Computed values

r2SCAN+rVV10 run on rhombohedral In4CdSb4Se in R3m, No. 160, (11-20) surface plane finished: specific surface energy = 0.52 J m⁻²
r2SCAN run on tetragonal GaZn3Ca in I4mm, No. 107 finished: theoretical density = 5.45 g/cm^3, energy relative to competing phases = 22 meV atom⁻¹, cohesive energy of the solid = 2.20 eV/atom, DOS(E_F) = 0.39 per eV per atom
r2SCAN run on tetragonal InAu2Ho2 in P4/mbm, No. 127 finished: theoretical density = 12.18 g/cm^3, energy relative to competing phases = -13 meV atom⁻¹, DOS(E_F) = 0.58 per eV per atom
r2SCAN run on rhombohedral Pd12ULi6 in R-3, No. 148 finished: mean atomic volume = 14.9 Å^3/atom
r2SCAN run on trigonal AgSbTeO6 in P-31c, No. 163 finished: net spin moment = 0.00 μB/atom
r2SCAN, against HSE06's band edges run on bromellite (BeO), O self-interstitial (O_i) finished: E_C − E_D = 8.25 eV, E_A − E_V = 5.71 eV, min(E_T − E_V, E_C − E_T) for the deepest defect level = 3.87 eV
HSE06 run on monoclinic AgTbBaS3 in C2/m, No. 12 finished: theoretical density = 5.56 g/cm^3, energy relative to competing phases = 7 meV atom⁻¹
r2SCAN+rVV10 run on stannite-type ZnCu2GeS4 finished: computed band-gap energy = 0.80 eV [observed: band gap = 2.25 eV (stannite, 300 K, direct)]
r2SCAN run on hexagonal CrN2 in P63/mmc, No. 194, B in an interstitial position (B_i) finished: change in cell volume induced by one extra boron atom = 12.6 Å³, ΔM_tot of the cell on adding one B atom = 3 μ_B
r2SCAN run on orthorhombic Zn2Gd in Imma, No. 74, (011) surface plane finished: specific surface energy = 0.98 J m⁻²
PBEsol run on orthorhombic PtHfSi in Pnma, No. 62 finished: shear modulus = 111 GPa, Young's modulus = 282 GPa
PBEsol run on orthorhombic AlZr4C2 in Cmcm, No. 63, (001) surface plane finished: work function = 3.64 eV
the RPA on parting layers (on PBEsol's orbitals, with r2SCAN+rVV10's spacing and relaxation) run on rhombohedral ScSbS3 in R3m, No. 160 finished: RPA interlayer binding energy = 20.3 meV/Å^2
r2SCAN+U run on rhombohedral ordered Mg0.5Cd0.5FeTiP3O12 in R3, No. 146, (01-15) surface plane (remark: perhaps lowered by a distortion) finished: specific surface energy = 0.81 J m⁻²
r2SCAN run on orthorhombic TaGe in Pnma, No. 62 finished: mean atomic volume = 16.6 Å^3/atom
r2SCAN+rVV10 run on TiO2(B) in C2/m finished: mean atomic volume = 11.8 Å^3/atom [observed: TiO2 (P42/mnm): volume = 10.41 Å³/atom (diffraction)]
r2SCAN+rVV10 run on orthorhombic ordered In0.5Al0.5N in Pna21, No. 33 finished: ΔH_f = -0.90 eV/atom
r2SCAN run on monoclinic FeVAs2 in P21/m, No. 11 finished: ΔH_f = -0.35 eV/atom
r2SCAN+rVV10 run on rhombohedral InPrTe2 in R-3m, No. 166 finished: mean atomic volume = 35.5 Å^3/atom
r2SCAN+D4 run on Sb2Te2S in R-3m, (0001) surface finished: ionization potential (IP) = 5.00 eV
r2SCAN run on cubic Ti7Co16Ge8Bi in Fm-3m, No. 225 finished: bulk modulus B_0 = 186 GPa
HSE06 run on monazite-type YPO4 finished: computed E_g (direct) = 7.63 eV, computed electronic band gap E_g with SOC included = 7.63 eV, theoretical density = 4.48 g/cm^3, energy relative to competing phases = 48 meV atom⁻¹ [observed: YPO4 (I41/amd): optical gap = 8.55 eV (powder, 7 K, exciton peak in VUV luminescence excitation spectrum), band gap = 8.1 eV; YPO4 (xenotime (zircon type), I41/amd): density = 4.307 g/cm³ (299 K, X-ray diffraction)]
r2SCAN run on tetragonal MoZr2Si2 in P4/mbm, No. 127 finished: net spin moment = 0.00 μB/atom
r2SCAN+rVV10 run on monoclinic InNaGeSe4 in P21/c, No. 14 finished: theoretical density = 4.25 g/cm^3, energy relative to competing phases = 44 meV atom⁻¹, cohesive energy of the solid = 3.33 eV/atom
r2SCAN+rVV10 run on monoclinic SnHgCu2Te3Se in Cm, No. 8 finished: computed band-gap energy = 0.00 eV
HSE06 run on monoclinic PbSrO2 in C2/c, No. 15 finished: computed band-gap energy = 2.24 eV
r2SCAN run on orthorhombic RhRu2 in Cmcm, No. 63 finished: shear modulus = 166 GPa, Young's modulus = 424 GPa
r2SCAN run on orthorhombic Al2Co3B2 in Cmmm, No. 65 finished: net spin moment = 0.32 μB/atom
r2SCAN+rVV10 run on tetragonal ordered CdTe0.2S0.8 in I-4, No. 82, (130) surface plane finished: specific surface energy = 0.65 J m⁻²
r2SCAN run on orthorhombic NbTa2C3 in Immm, No. 71, (105) surface plane finished: specific surface energy = 2.08 J m⁻²
HSE06 run on orthorhombic ordered PbZr0.2Ti0.8O3 in Cmm2, No. 35 finished: computed band-gap energy = 3.32 eV
r2SCAN run on Tl2Te3 in C2/c finished: shear modulus = 9 GPa, Young's modulus = 23 GPa